{"formula": "Pb3La5C", "sg": "P63/mcm", "xc": "DFT-PBEsol", "remark": "without LO-TO splitting", "top zone-centre optical mode [1/cm]": 447}
{"formula": "Ti2ScKO6", "sg": "P4/mmm", "xc": "DFT-PBE", "remark": "without LO-TO splitting", "top zone-centre optical mode [1/cm]": 808}
{"formula": "Hg3MgS2Se2", "sg": "P3m1", "xc": "PET-OMAD-S (machine-learned potential)", "remark": "without LO-TO splitting", "top zone-centre optical mode [1/cm]": 291}
{"formula": "CdMg2PAs", "sg": "P3m1", "case": "constrained to the Mg2ZnPAs lattice", "xc": "DFT-PBE", "remark": "without LO-TO splitting", "top zone-centre optical mode [1/cm]": 327}
{"formula": "alpha-cuprous tetrachloroaluminate", "xc": "DFT-PBE", "remark": "without LO-TO splitting", "top zone-centre optical mode [1/cm]": 486}
{"formula": "TaNbBi2", "sg": "Cm", "xc": "DFT-PBEsol", "remark": "without LO-TO splitting", "top zone-centre optical mode [1/cm]": 216}
{"formula": "SnPbO2", "sg": "P4mm", "case": "ε_biax = +3.6% in the (001) plane", "xc": "rev-vdW-DF2", "remark": "without LO-TO splitting", "top zone-centre optical mode [1/cm]": 368}
{"formula": "cubic PbTiO3", "sg": "Pm-3m", "xc": "DFT-r2SCAN", "remark": "without LO-TO splitting", "top zone-centre optical mode [1/cm]": 491, "expt.": "PbTiO3 (tetragonal perovskite, P4mm): highest zone-centre phonon 626.8 cm⁻¹ (ceramic, 300 K, unpolarised Raman)"}
{"formula": "Zn3N2O8", "sg": "P21/c", "xc": "DFT-PBEsol", "remark": "without LO-TO splitting", "top zone-centre optical mode [1/cm]": 996}
{"formula": "WSiC2", "sg": "P3m1", "xc": "PET-OMat-S (machine-learned potential)", "remark": "without LO-TO splitting", "top zone-centre optical mode [1/cm]": 786}
{"formula": "rock salt germanium carbide", "case": "ε_biax = -1.5% in the (001) plane", "xc": "DFT-r2SCAN", "remark": "without LO-TO splitting", "top zone-centre optical mode [1/cm]": 255}
{"formula": "Ni2PAs", "sg": "P-6m2", "case": "+2% biaxial strain in the (0001) plane", "xc": "DFT (LDA)", "remark": "without LO-TO splitting", "top zone-centre optical mode [1/cm]": 345}
{"formula": "AgNaF2", "sg": "P4/mmm", "xc": "DFT-PBEsol", "remark": "without LO-TO splitting", "top zone-centre optical mode [1/cm]": 278}
{"formula": "Ga3AsP2O12", "sg": "C2", "case": "+1.6% (100) biaxial strain, out-of-plane dimension fixed", "xc": "DFT-PBEsol", "remark": "without LO-TO splitting", "top zone-centre optical mode [1/cm]": 1155}
{"formula": "Ta2SiGe", "sg": "Pmmm", "xc": "PET-OMAD-S (machine-learned potential)", "remark": "without LO-TO splitting", "top zone-centre optical mode [1/cm]": 356}
{"formula": "InGaS2", "sg": "P-6m2", "xc": "PBE+D3(BJ)", "remark": "without LO-TO splitting", "top zone-centre optical mode [1/cm]": 332}